PBEsol gives tetragonal Pb5S2Se3(100) surface (I4/mmm, No. 139) (6.4 Å film) a mean NN distance of 2.852 Å, a separation of the film's two opposite outermost atomic planes of 4.254 Å and a shortest interatomic distance of 2.636 Å. PET-OMat-S (machine-learned potential) gives Ga substituting for Al (next to 7 Al and 5 Ni) in Ni3Al5 (C2/m) (1 in 20) a ΔE_sub of 0.29 eV. HSE06 gives rhombohedral AlCdInO4(11-20) surface (R3m, No. 160) (5.0 Å film) a calculated band gap of 2.19 eV. LAK predicts that rhombohedral Hg4Se5Zn(11-20) surface (R3m, No. 160) (8.5 Å film) (remark: doubtful: it includes the strain energy of another functional's geometry) has a surface energy per unit area of 0.16 J m⁻². PBE predicts that B substituting for Si (site 4 of 4) in SiO2 (P1) (1 in 8) has an a-axis length of 4.940 Å, a b of 6.943 Å, a c-axis length of 6.979 Å, a mean dopant–neighbour distance over the 4 closest atoms of 1.481 Å and a change in average atomic volume of -3.158 %. PBE predicts that tetragonal BrClTi(100) surface (P4/nmm, No. 129) (9.2 Å film) has a surface energy per unit area of 0.09 J m⁻². Experiment gives CrBr3 (R-3) an ordered moment of 2.83 μB (rhombohedral BiI3 type, for Cr, polarized neutron diffraction). r²SCAN+rVV10 gives CrBr3 (R-3) a highest spin moment of any atom of 3.045 Bohr magnetons. When ZrSi2 (Cmcm) is measured, the work function is 3.9 eV (approximate mid-value of reported values). PBEsol predicts that the (110) facet of orthorhombic zirconium disilicide (ZrSi2) (Fddd, No. 70) (8.8 Å film) has a workfunction of 3.55 eV. PET-OMat-S (machine-learned potential) predicts that monoclinic Mo2W5 (C2/m, No. 12) (remark: without LO-TO splitting) has a highest Γ-point phonon frequency of 239 cm⁻¹. PBEsol gives a neutral B-site vacancy in trigonal B4NbTi (P-3m1, No. 164) (54-atom cell) an average DOS within approximately ±0.4 eV of the Fermi level of 0.218 states/eV per atom. PET-OMAD-S (machine-learned potential) gives monoclinic AuBi4CuSn4(100) surface (C2, No. 5) (9.9 Å film) a surface energy per unit area of 0.44 J m⁻². r2SCAN gives Bi incorporated on the Nb sublattice (next to 2 C and 4 N) in monoclinic CN4Nb2Ti3 (Cm, No. 8) (1 in 6) an a-axis length of 10.29 Å, a b of 3.095 Å, a c-axis length of 7.624 Å, a mean dopant–neighbour distance over the 6 closest atoms of 2.340 Å and a change in average atomic volume of 3.757 %.